Computed values

Compound  Space group  System  measured  Functional  Remark  Result
BaPt2  Fd-3m  -  -  r2SCAN  -  Poisson's ratio (Voigt–Reuss–Hill average) 0.338; longitudinal acoustic velocity (polycrystalline average) 3.517 km/s; transverse elastic wave velocity in the polycrystal 1.740 km/s; Debye temperature (elastic) 209.0 K
O2Ti  P3221, No. 154  uniaxial strain ∥ [1-100]: -0.8%  unstrained O2Ti (P42/mnm): volume 10.41 Å³/atom (diffraction)  r2SCAN  -  mean atomic volume 19.7 A^3/atom
InN2Sc  P3m1, No. 156  under biaxial strain of +1.2% in the (0001) plane  -  MACE-MPA-0 (machine-learned potential)  -  mean atomic volume 15.4 A^3/atom
GaInSeTe  R3m, No. 160  -  -  PBE+D3(BJ)  -  formation energy -0.33 eV/atom
MnTe  P63/mmc  +2% biaxial strain in the (0001) plane  MnTe (P63/mmc): ordered moment 4.62 μB (for Mn, at 2 K, by neutron diffraction, on a single crystal)  WC  -  average Fermi velocity 3.172 10⁵ m/s; highest spin magnetic moment among all atomic sites 3.815 μ_B
MoSe8W3  Pmm2, No. 25  under biaxial strain of -1.5% in the (010) plane  -  r²SCAN+rVV10  -  calculated lowest direct bandgap 1.095 eV
1T-HfSe2  -  uniaxial strain ∥ [11-20]: -1.5%  -  PBE+D3(BJ)  -  average Poisson strain 0.256 %
Ga3InPSb3  R3m, No. 160  -  -  PBE  -  mean atomic volume 28.9 A^3/atom
LuNiFeO4  R3m  -2% biaxial strain in the (0001) plane  -  PBE  -  out-of-plane strain ε⊥ for the (0001) orientation 1.981 %
B4Co2FeNi  Pm, No. 6  -  -  PBEsol  -  calculated energy band gap 0.00 eV
Al4AsP3  I-42m, No. 121  under biaxial strain of -1% in the (001) plane  -  PBEsol  -  mean atomic volume 20.8 A^3/atom
CdMg6O8Zn  C2/m, No. 12  -  -  PBE  -  formation energy -2.30 eV/atom
Ge7P16Si5  P1, No. 1  -  -  PET-OMAD-S (machine-learned potential)  without LO-TO splitting  ω_max(Γ) 502 1/cm
Ga2PAs  Pmn21  -  -  MACE-MPA-0 (machine-learned potential)  -  mean atomic volume 22.2 A^3/atom
LaLuO3  P3m1, No. 156  -  -  PBE  -  lattice parameter a 3.764 Å; cell length c 5.996 Å; crystal density 8.168 g/cm^3; avg. NN distance rNN 2.279 Å
BrFTl2  Amm2, No. 38  under 8 GPa pressure  -  PBEsol  -  mean atomic volume 21.6 A^3/atom
Al2InN4Y  C2/m, No. 12  -  -  PBEsol  -  εs 30.9
TaNb2N3  Immm  -  -  PBEsol  -  mean atomic volume 10.6 A^3/atom
NbTe4W  P-6m2, No. 187  -  -  rev-vdW-DF2  doubtful  cell length c 14.00 Å
ClLi  P63mc, No. 186  -  ClLi (Fm-3m): volume 17.00 Å³/atom (diffraction)  r²SCAN+D3(BJ)  -  mean atomic volume 19.9 A^3/atom
Se4TaW  P-6m2, No. 187  -  -  PBEsol  doubtful: it includes the strain energy of another functional's geometry  formation energy -0.68 eV/atom
Lu2NbO8Ta  Immm, No. 71  uniaxial strain ∥ [001]: -1.2%  -  PBEsol  -  mean atomic volume 12.6 A^3/atom
AlGaInSb3  Imm2, No. 44  ε = +1% along [001], all other strain components zero  -  PBE+D3  doubtful: the gap is so narrow that the bands may be crossed or inverted  calculated energy band gap 0.03 eV
BiSbSeTe2  R3m, No. 160  under 1.5 GPa pressure  -  PET-MAD-S 1.6+D3(BJ) (machine-learned potential)  -  mean atomic volume 30.5 A^3/atom
Al3N2P  P3m1, No. 156  -  -  LAK  -  electronic density of states near the Fermi level (within about 0.2 eV) 0.020 states/eV per atom
cubic Cl2Sr  -  -  formation enthalpy -828.4 kJ/mol, or -2.862 eV/atom (298 K)  r2SCAN  -  formation energy -2.86 eV/atom
FeMnSn  P63/mmc, No. 194  -  -  SevenNet-0 (machine-learned potential)  -  lowest zone-centre optic mode frequency (negative when imaginary) -63.64 1/cm
CN4SiTa4W4  C222, No. 21  -  -  r2SCAN  doubtful: it includes the strain energy of another functional's geometry  formation energy -0.16 eV/atom
FeO4Sb  Cmmm, No. 65  uniaxial strain ∥ [010]: +2.4%  -  HSE06  -  highest spin magnetic moment among all atomic sites 4.064 μ_B
L11 CuNi  R-3m, No. 166  under 4.5 GPa pressure  -  PBE  -  lowest zone-centre optic mode frequency (negative when imaginary) 126.5 1/cm
C3TaV2  P-6m2, No. 187  -  -  r2SCAN  -  electronic density of states near the Fermi level (within about 0.4 eV) 0.541 states/eV per atom
ScSiZn  P-6m2, No. 187  -  -  PBE  -  crystal density 4.628 g/cm^3; avg. NN distance rNN 2.581 Å; lattice parameter a 4.179 Å; cell length c 3.284 Å; average Zn-site bond length (3 nearest neighbors) 2.413 Å